Compound, Space group, Case, Method, Remark, Result, observed
cubic BaO₃Sn, -, (110) in-plane biaxial strain of +2.4%, rigid-ion Morse (force field), -, cell volume per atom 14.5 A^3/atom, unstrained BaO3Sn (Pm-3m): volume 13.87 Å³/atom (diffraction)
tetragonal AgO, P4₂/mmc, -, r2SCAN, -, B0 120 GPa, -
orthorhombic AsB₆N₅, Amm2, -, r²SCAN+D3(BJ), -, cell volume per atom 10.1 A^3/atom, -
14H-CSi, -, +0.8% strain applied along the [1-100] axis, r²SCAN+D3(BJ), -, calculated band gap 2.13 eV, unstrained CSi (phase not stated): band gap 2.9 eV
TiTaC2, P4/mmm, -, r2SCAN, -, formation energy per atom -0.95 eV/atom, -
HfPtSSe₃, -, "isolated sheet, in-plane strain: +2%, biaxial", PBEsol, -, mean distance to the closest neighbouring atom 2.507 Å; thickness between the outermost atoms 3.207 Å; shortest bond length from S to its first coordination sphere 2.486 Å; largest S–ligand distance in the first coordination shell 2.487 Å, -
B4N3As, P-6m2, -, r²SCAN+D3(BJ), doubtful: it includes the strain energy of another functional's geometry, formation energy per atom 0.13 eV/atom, -
MgSiN2, P3m1, -, HSE06, -, calculated direct band gap 2.752 eV, "MgSiN2 (Pna21): smallest direct gap 6.35 eV (film, optical transmittance)"
tetragonal Pb₃S₂Te, I4/mmm, -0.5% strain applied along the [001] axis, LDA, -, mean transverse strain ε_trans 0.040 %, -
L12 TiCo3, Pm-3m, -, EAM (force field), -, Hill-averaged shear modulus GH 56.26 GPa; modulus of elasticity (Hill average) 150.6 GPa; elastic stiffness constant C11 192.0 GPa; elastic stiffness constant C12 137.0 GPa; elastic stiffness constant C44 90.52 GPa, -
orthorhombic Cd₄Te₅Zn, Imm2, (001) in-plane biaxial strain of -1%, PBE, -, total energy per atom referenced to zero strain 1.020 meV atom⁻¹; average in-plane stress (tensile positive) -0.435 GPa, -
monoclinic In₄S₃Se₃, P2/m, "(001) biaxial strain, ε∥ = +3%, ε⊥ = 0", PBE+D3(BJ), doubtful: the gap is so narrow that the bands may be crossed or inverted, calculated direct band gap 0.257 eV, -
monoclinic O₈Ti₃Zr, P2/m, (100) in-plane biaxial strain of +3%, PET-OMAD-S (machine-learned potential), -, cell volume per atom 11.1 A^3/atom, -
trigonal Al₂PSb, P3m1, -, MS2, -, calculated direct band gap 0.739 eV, -
Sr2HfTiO6, I4/m, -, LDA, -, harmonic average of the effective mass of holes over crystal directions 1.921 mₑ, -
trigonal FeMnPt, P3m1, -, LDA, not the ground state, calculated band gap 0.00 eV, -
NbP, I41md, -2% uniaxial strain along [110], PET-OMAD-S (machine-learned potential), -, "total energy per atom referenced to zero strain 6.722 meV atom⁻¹; uniaxial stress (+ tensile, − compressive) -6.851 GPa", -
tetragonal AgCl₆Cs₂P, P4/mmm, at a pressure of 6 GPa, PBE, -, DOS near EF (about ±0.2 eV) 0.128 states/eV per atom, -
body-centered cubic W, -, -, PBE, -, cell volume per atom 16.0 A^3/atom, "volume 15.85 Å³/atom (298 K, diffraction)"
MgCuZn4O6, P3m1, +3% biaxial strain in the (0001) plane, PBE, -, out-of-plane strain normal to (0001) -3.371 %, -
tetragonal F₂N₂Sr₂Ti, I4/mmm, at a pressure of 10 GPa, PBE, -, cell volume per atom 14.0 A^3/atom, -
cubic CuLiMn₄S₈, F-43m, -, SevenNet-l3i5 (machine-learned potential), -, B0 78 GPa, -
trigonal AlAs₂Ga, P3m1, -, LDA, -, calculated direct band gap 0.733 eV, -
Cd3F2Br2Cl2, Fmmm, -, r2SCAN, without LO-TO splitting, ω_max(Γ) 501 cm⁻¹, -